DFT results

Q: What does PBE+D3(BJ) give for In4SeS3 (P1) (+0.75% biaxial strain in the (001) plane)?
A: The calculated min. direct gap is 1.341 eV.

Q: What does DFT (r2SCAN) give for Hf8C5 (R-3m) (+2% biaxial strain in the (0001) plane, other dimensions held)?
A: The average nearest-neighbor distance ⟨dNN⟩ is 2.291 Å, the shortest bond length from C to its first coordination sphere is 2.280 Å and the maximum first-shell C–neighbour separation r_max is 2.350 Å.

Task: estimate the DFT (PBE) result for Pb2HfTiO6 (P4mm) (-1% biaxial strain in the (001) plane).
Answer: harmonic average of the effective mass of holes over crystal directions 0.549 m_e, ΔE vs. the undeformed cell 1.422 meV atom⁻¹ and mean in-plane stress σ∥ (positive = tensile) -1.521 GPa

Task: estimate the SevenNet-l3i5 (machine-learned potential) result for SnIn2GeO6 (R3).
Answer: formation energy -1.42 eV per atom

Q: What does DFT (PBE) give for delta2-MoN (+6.75% shear strain between [11-20] and [0001])?
A: The average DOS within approximately ±0.2 eV of the Fermi level is 0.484 states/eV per atom and the ⟨vF⟩ is 6.554 10⁵ m/s.

Q: What does DFT (LDA) give for Ga3AlAs3Sb (Pmm2)?
A: The calculated Eg is 0.21 eV.

Q: What does DFT (r2SCAN) give for GaInP2 (P3m1) (remark: without LO-TO splitting)?
A: The maximum zone-center phonon frequency (no LO-TO splitting) is 371 cm^-1.
Measurements on GaInP2 (alloy, F-43m) find a highest zone-centre phonon of 372 cm⁻¹ (infrared transmission).

Q: What does DFT (PBEsol) give for GeSi3O8 (Immm) (at 6 GPa)?
A: The a-axis length is 5.441 Å, the unit cell dimension b is 5.942 Å, the lattice constant c is 5.987 Å, the ρ is 4.888 g cm⁻³, the average nearest-neighbor distance ⟨dNN⟩ is 1.771 Å and the shortest bond length from O to its first coordination sphere is 1.755 Å.

Q: What does DFT (r2SCAN) give for Mo3SnS8 (P-6m2) (remark: doubtful: it includes the strain energy of another functional's geometry)?
A: The formation energy is -0.71 eV per atom.

Q: What does DFT (PBEsol) give for Au2In3 (C2/m) (remark: without LO-TO splitting)?
A: The maximum zone-center phonon frequency (no LO-TO splitting) is 142 cm^-1.

Task: estimate the DFT (PBE) result for ZnSiN2 (P21/c).
Answer: calculated min. direct gap 3.185 eV

Q: What does revPBE give for GaAlP2 (P-4m2) (-0.5% biaxial strain in the (001) plane)?
A: The harmonic average of the effective mass of holes over crystal directions is 0.272 m_e.

Q: What does DFT (PBE) give for ZrSi2Nb2N5 (R3m)?
A: The mean atomic volume is 10.1 A^3/atom.

Q: What does DFT (PBEsol) give for LiMg7 (P-6m2) (+1% biaxial strain in the (0001) plane, other dimensions held)?
A: The lowest optical-branch frequency at the BZ center (negative for an imaginary mode) is 98.22 cm^-1.

Task: estimate the GLLB-SC result for CdS (P63mc) (at 4.5 GPa).
Answer: effective mass of electrons 0.17 m_e
Measurements on CdS (wurtzite, P63mc) at ambient pressure find an electron mass of 0.21 m_e (300 K).

Q: What does DFT (PBE) give for orthorhombic MgSiN2 (Pna21) (+1% biaxial strain in the (010) plane)?
A: The mean atomic volume is 11.0 A^3/atom.

Task: estimate the DFT (PBE) result for TaSi3C4 (Cm).
Answer: shortest bond length from Ta to its first coordination sphere 2.172 Å and maximum first-shell Ta–neighbour separation r_max 2.747 Å

Task: estimate the DFT (r2SCAN) result for HfTi2 (C2/m) (+2.4% uniaxial strain along [001]).
Answer: calculated Eg 0.00 eV

Q: What does DFT (PBE) give for YTi4Cu3O12 (Im-3) (+0.8% uniaxial strain along [111])?
A: The mean atomic volume is 10.5 A^3/atom.

Q: What does DFT (PBEsol) give for a nanosheet of YOCl?
A: The ionization potential (IP) is 7.26 eV.

Q: What does rev-vdW-DF2 give for a nanosheet of TiSnS2Se2 (on the lattice of HfSnS2Se2) (remark: doubtful)?
A: The WF is 6.23 eV.

Task: estimate the DFT (PBE) result for bcc Fe (Im-3m).
Answer: net magnetic moment μ 2.13 Bohr magnetons per atom
In the lab, it shows a saturation moment per atom of 2.2 μB (bcc, 0 K).

Task: estimate the DFT (PBE) result for sphalerite ZnTe.
Answer: Poisson's ratio (Voigt–Reuss–Hill average) 0.278, longitudinal wave speed cL in a polycrystal 3.647 km/s, transverse acoustic velocity vT in polycrystalline form 2.023 km/s and Debye temperature from elastic constants 217.0 K
In experiments on it, the Poisson's ratio is 0.3, the longitudinal speed of sound is 3.8 km/s (298 K) and the Debye temperature is 223 K.

Task: estimate the PBE+D2 result for rutile FeF2 (+2% biaxial strain in the (001) plane, other dimensions held).
Answer: net magnetic moment μ 0.00 Bohr magnetons per atom
Experiment gives FeF2 (amorphous) a saturation moment per atom of 1.3 μB (film, approximate; saturated at high field, below 21 K, magnetization).